Computed values

At the HSE level, LaCuO3 in Ama2 shows a computed band-gap energy of 2.4 eV.

According to evGW0@r²SCAN, trigonal SnPt2S3Se3 in #156 (biaxial ε_∥ = -1.6%, (0001) plane) has a computed min. direct gap of 1.899 eV.

According to LDA, trigonal Ba6NiAu in #163 has an E_f of -0.2 eV/atom.

According to r²SCAN, cubic calcium fluoride (biaxial ε_∥ = +3%, (110) plane) has an average volume per atom of 14 A^3/atom. When unstrained CaF2 (Fm-3m) is measured, the volume is 13.59 Å³/atom (diffraction).

At the SevenNet-0 (machine-learned potential) level, tetragonal Zn2GePbP4 in #82 shows a K_0 of 56 GPa.

At the PET-MAD-S 1.6 (machine-learned potential) level, tetragonal ZrIr2SiGe in #107 (-1.5% uniaxial deformation along [001]) shows an average volume per atom of 16 A^3/atom.

At the GGA-PBEsol level, rhombohedral TiSn3S7Se in #160 (-1% uniaxial deformation along [0001]) shows a strain-induced change in total energy of 0.597 meV per atom and a uniaxial stress σ (positive in tension) of -0.772 GPa.

According to HSE, orthorhombic VMoN2 in #25 has a computed band-gap energy of 0.0 eV.

According to r²SCAN, orthorhombic Sc5Sb in #65 has an average volume per atom of 24 A^3/atom.

According to SCAN+rVV10, cubic IrCoZnGa in #216 has a DOS near E_F (about ±0.2 eV) of 0.299 states/eV per atom and a Fermi-surface average of v_F of 7.369 10⁵ m/s.

According to SCAN0, triclinic CuFeBr2I2 in #1 (biaxial ε_∥ = -2%, (010) plane) has a computed band-gap energy of 2.9 eV.

According to SevenNet-l3i5+D3(BJ) (machine-learned potential), triclinic BaAg2GeSSe3 in #1 has an average volume per atom of 25 A^3/atom.

According to r²SCAN, tetragonal Ti4N3 in #139 has an E_f of -1.8 eV/atom.

At the r²SCAN level, orthorhombic ZrSn in #63 shows a DOS near E_F (about ±0.2 eV) of 0.463 states/eV per atom and a Fermi-surface average of v_F of 3.722 10⁵ m/s.

According to r²SCAN+D3(BJ), tetragonal Sn4Ta4TeSe3 in #107 (biaxial ε_∥ = +2%, (001) plane) has a lattice strain Δd/d_0 of the (001) planes of -0.805 %.

At the r²SCAN level, rhombohedral Pt2Cu2Mn in #166 (using the Pt2Cu2Al cell parameters) shows an average nearest-neighbor distance of 2.595 Å and an average of the 12 shortest interatomic distances from the Mn site of 2.648 Å.

At the GGA-PBEsol level, rhombohedral Mg2InVO6 in #146 shows an average volume per atom of 11 A^3/atom.

According to MACE-MPA-0 (machine-learned potential), tetragonal tantalum disulfide in #136 (remark: doubtful: it includes the strain energy of another functional's geometry) has an E_f of -0.9 eV/atom. In experiments on TaS2 (phase not stated), the formation enthalpy is -84.6 kcal/mol (298 K).

According to LDA, CO2 in P42/mnm (remark: without LO-TO splitting) has a highest Γ-point phonon frequency of 2440 cm⁻¹. Measurements on CO2 (alpha-CO2 (cubic), Pa-3) find a highest zone-centre phonon of 2344 cm⁻¹ (film, 65 K, infrared transmission spectroscopy).

At the GGA-PBEsol level, cubic CaTiPb2O6 in #216 (using the SrTiPb2O6 cell parameters) shows a computed min. direct gap of 1.883 eV.

At the r²SCAN level, orthorhombic TlVF8 in #38 (-1% uniaxial deformation along [001]) (remark: doubtful) shows a harmonic average of the effective mass of holes over crystal directions of 0.876 m₀.

At the MACE-MPA-0 (machine-learned potential) level, rhombohedral lithium nickel oxide (at 4 GPa) shows an average volume per atom of 8 A^3/atom.

At the HSE level, orthorhombic MgTi3Ir2NiIn2 in #38 shows a DOS near E_F (about ±0.2 eV) of 0.335 states/eV per atom.

According to r²SCAN+D3(BJ), TaMo3Se8 in P-6m2 (-0.8% biaxial strain in the (0001) plane) has an average volume per atom of 21 A^3/atom.

At the r²SCAN level, tetragonal PtNi2Si in #119 (using the PtNi2Ga cell parameters) shows a DOS near E_F (about ±0.2 eV) of 0.688 states/eV per atom, a Fermi-surface average of v_F of 3.603 10⁵ m/s and a maximum local spin moment of 0.000 μ_B.

According to GGA-PBEsol, rhombohedral Fe3Sn2 in #166 (at 4.5 GPa) has a computed band-gap energy of 0.0 eV.

According to MVS, orthorhombic Ti3In5 in #47 has a computed band-gap energy of 0.0 eV.

At the LAK level, tetragonal Lu2IrCo in #123 shows a DOS near E_F (about ±0.2 eV) of 0.346 states/eV per atom, a Fermi-surface average of v_F of 5.609 10⁵ m/s, a DOS spin polarization near E_F of 0.71 % and a maximum local spin moment of 1.446 μ_B.

At the AM05 level, WV2C in Cmcm (+2% uniaxial strain along [100]) shows a DOS near E_F (about ±0.2 eV) of 0.487 states/eV per atom.

At the r²SCAN level, monoclinic Rb3SiTe3 in #12 shows an average volume per atom of 42 A^3/atom.

According to HISS, monoclinic Y3Hg4Al2 in #12 (using the Y3Zn4Al2 cell parameters) has a computed band-gap energy of 0.0 eV.

At the HSE level, monoclinic NaSr2Fe2N3 in #9 (using the NaBa2Fe2N3 cell parameters) shows a computed band-gap energy of 1.6 eV.